DFT results

We ran HSE06@PBE on a (001)-oriented slab of zirconium(IV) silicate (~8 Å thick, outermost O replaced by S) and found that its calculated band gap is 2.42 eV. We ran PBE0@PBE on Al2In2PAs3 [Cm] and found that its calculated band gap is 2.24 eV. When the (11-20) surface plane of wurtzite cadmium(II) telluride [P63mc] (4.6 Å thick) is calculated with LDA, the calculated band gap is 2.40 eV. When CdTe (wurtzite, P63mc) is measured, the band gap is 1.53 eV (nanostructure, micro-photoluminescence). We ran HSE06@PBE on the (110) surface plane of chalcopyrite silver aluminum ditelluride (6.6 Å thick) and found that its calculated band gap is 1.20 eV. Measurements on bulk AgAlTe2 (I-42d) find a band gap of 2.35 eV. We ran WC on the (001) surface plane of GaIn2 [I4/mmm] (18.9 Å thick) and found that its calculated band gap is 0.00 eV. When BiSbSeTe2 [R3m] is calculated with HSE06@PBE (remark: doubtful: the gap is so narrow that the bands may be crossed or inverted), the calculated band gap is 0.04 eV. When a sheet of In2Ga4Se3S3 [Cm] (2 layers) is calculated with HSE06@PBE, the calculated band gap is 2.27 eV. We ran HSE06@PBE on a freestanding sheet of GaIn5Se6 [Cm] (2-layer) and found that its calculated band gap is 1.73 eV. When Al6As2PSb3 [Pmm2] is calculated with HSE06, the calculated band gap is 1.16 eV. We ran PBEsol on ordered Hf0.5Zr0.5O2 [P21] and found that its calculated band gap is 4.02 eV. We ran LDA on the (101) surface plane of tetragonal platinous oxide (10.7 Å thick) and found that its calculated band gap is 0.00 eV. Experimentally, PtO (phase not stated) has a band gap of 1.3 eV (anodic passive film on the metal). When a (110)-oriented slab of gallium(III) antimonide (~13 Å thick, outermost Sb replaced by P) is calculated with PBE, the calculated band gap is 0.20 eV. When a freestanding sheet of Mo4SeS5Te2 is calculated with LDA, the calculated band gap is 1.47 eV. When V4CaNa2O12 [P4/nbm] is calculated with HSEsol, the calculated band gap is 4.29 eV. In the lab, V4CaNa2O12 (P4/nbm) shows an optical gap of 2.92 eV (at an unstated temperature, on a polycrystal). When ZnGeHf2O6 [R3] is calculated with r2SCAN0, the calculated band gap is 4.32 eV. We ran PBEsol+D3(BJ) on a freestanding sheet of anhydrous lithium hydroxide [P4/nmm] (3-layer) and found that its calculated band gap is 3.87 eV. We ran HSE06@PBE on the (010) surface plane of GaAl2P2As [Imm2] (17.6 Å thick) and found that its calculated band gap is 1.61 eV. We ran HSE06@PBE on PbSnF4 [P4/mmm] and found that its calculated band gap is 4.34 eV. Measurements on PbSnF4 (fluorite, Fm-3m) find a band gap of 3.5 eV (quenched to room temperature). We ran PBE on the (11-20) surface plane of In4CdAs4S [R3m] (4.3 Å thick) and found that its calculated band gap is 1.53 eV. When ordered Sc0.5Al0.5N [Pmmn] is calculated with HSE06, the calculated band gap is 1.98 eV. When Si2N2O [Cmc21] is calculated with PBE0@PBE, the calculated band gap is 7.14 eV. We ran PBE+D3(BJ) on a freestanding sheet of Sb4AsTe4Br [Cm] (2-layer) and found that its calculated band gap is 0.32 eV. We ran PBEsol on Pd5La [P6/mmm] and found that its calculated band gap is 0.00 eV. When zinc-blende ZnS [F-43m] is calculated with HSE06, the calculated band gap is 3.47 eV. In the lab, it shows a band gap of 3.8 eV (sphalerite, p-type).